Calculated properties

PBE+D3(BJ) gives NbMoSe₂S₂ (P3m1, no. 156) (uniaxial strain ε = -1.5% along [1-100]) a density of states within about 0.2 eV of the Fermi level of 0.465 states/eV per atom, an energy relative to the unstrained cell of 2.473 meV/atom and a uniaxial stress, positive in tension of -2.556 GPa.
MS2 predicts that Cd₂ZnTe₃ (I-4m2, no. 119) (at a pressure of 4 GPa) has a calculated smallest direct gap of 1.335 eV.
AM05 gives Al₂Cu (P4/mmm, no. 123) a density of states within about 0.2 eV of the Fermi level of 0.296 states/eV per atom and an energy relative to the Fm-3m structure of 137.6 meV/atom.
Experimentally, InGaP2 (alloy, F-43m) has a highest zone-centre phonon of 372 cm⁻¹ (infrared transmission). PET-OMat-S (machine-learned potential) gives InGaP₂ (P3m1, no. 156) (remark: without LO-TO splitting) a highest zone-center phonon frequency of 341 cm⁻¹.
PBE0@PBE gives HfSnS4 (I-4) a calculated band gap of 3.32 eV.
LDA predicts that CoNi3Ge2Si2 (P4mm) (remark: doubtful: it includes the strain energy of another functional's geometry) has a formation energy of -0.31 eV per atom.
r2SCAN+D3(BJ) predicts that In₃GaTe₄ (Pm, no. 6) has a formation energy of -0.43 eV per atom.
PBEsol gives InAlO3 (R32) (+0.75% uniaxial strain along [0001]) a lattice constant a of 5.183 Å, a lattice constant c of 13.71 Å, a density of 5.928 g/cm³, a mean distance to the nearest neighbour of 1.976 Å, a shortest distance from Al to its first shell of neighbours of 1.927 Å and a longest distance from Al to its first shell of neighbours of 1.987 Å.
revPBE+D3(BJ) gives zinc-blende indium arsenide (F-43m, no. 216) (-2% isotropic strain within the (001) plane) (remark: doubtful: the smearing may have much effect on the result) a lowest optical phonon at the zone centre (negative if imaginary) of 220.6 cm⁻¹.
rSCAN gives hexagonal tantalum disilicide a density of states within about 0.2 eV of the Fermi level of 0.343 states/eV per atom.
PBEsol gives Cu₂AsBr (P3m1, no. 156) (uniaxial strain ε = -3% along [11-20]) a lattice constant a of 3.585 Å, a lattice constant c of 7.274 Å, a density of 5.940 g/cm³, a mean distance to the nearest neighbour of 2.326 Å, a shortest distance from Cu to its first shell of neighbours of 2.250 Å and a longest distance from Cu to its first shell of neighbours of 2.476 Å.
LDA predicts that LuSi₂TaO₈ (I-4, no. 82) has a calculated band gap of 3.29 eV.